Ba5Nb4O15 [P-3m1] / DFT (r2SCAN) / calculated min. direct gap: 3.23 eV; vs experiment: smallest direct gap 3.9 eV (powder, diffuse reflectance)
KAg11V4O16 [Pbca] / r²SCAN0 / calculated min. direct gap: 3.25 eV
B3 AlP, on the r2SCAN structure / G0W0 from r²SCAN / calculated min. direct gap: 4.49 eV; vs experiment: smallest direct gap 3.62 eV (zincblende, 300 K, excitonic gap, photoluminescence)
spinel CdSc2S4, on the r2SCAN structure / evGW0 / calculated min. direct gap: 2.70 eV; vs experiment: optical gap 2.3 eV (spinel, optical absorption)
Rh2O3 [R-3c] / DFT (r2SCAN) / calculated min. direct gap: 1.19 eV; vs experiment: Rh2O3 (III, Pbca): band gap 1.2 eV
perovskite HoCoO3 / HSE06+D3 (remark: 4f levels left out) / calculated min. direct gap: 3.28 eV
PtS [P4_2/mmc] / HSE06+D3 / calculated min. direct gap: 1.91 eV; vs experiment: optical gap 0.8 eV (tetragonal, B17, polycrystal)
rock-salt AgBr [Fm-3m] / vdW-DF3-opt2 / calculated min. direct gap: 2.44 eV; vs experiment: AgBr (phase not stated): smallest direct gap 4.44 eV (4.2 K, exciton peak plus binding energy, optical absorption)